DFT results

rutile SnO2 [P42/mnm], (110) surface | band alignment in G0W0 (on r2SCAN's bands) | E_vac − E_VBM at the G0W0 level 9.63 eV | depth of the G0W0 quasiparticle conduction band edge below the vacuum level 6.23 eV [experiment: SnO2 (P42/mnm): electron affinity = 4.8 eV; SnO2 (rutile, P42/mnm): ionisation energy = 8.5 eV]
rhombohedral Ba4HfO6 [R-3c], N at an interstitial site | r²SCAN (remark: with one O atom pushed out of its site) | N binding energy (one added atom) -2.90 eV | volume change on inserting one N atom 12.1 Å³
211 MAX phase Zr2AlC | RPBE (remark: −2.58 eV on another face) | RPBE adsorption energy of O -3.11 eV
monoclinic Li4Ni3MnFe2W2O16 [Cm] | r2SCAN+U | volume per atom 10.2 A^3/atom
β-PdCu | r²SCAN | shear elastic modulus 50 GPa | Young's modulus 137 GPa
orthorhombic ZrSn2O6 [Pbcn] | r²SCAN | formation enthalpy -2.46 eV/atom
tetragonal CaFeP [P4/nmm] | r²SCAN (remark: the magnetic order is undecided) | largest atom-resolved magnetic moment 2.88 μ_B | saturation magnetization 0.65 T | modulus of the electron spin polarization P(E_F) 38 % | energy change from FM to the most stable non-FM ordering 0.0 meV per magnetic atom
triclinic Zn7Sn8BiAs16 [P1] | HSEsol | volume per atom 25.5 A^3/atom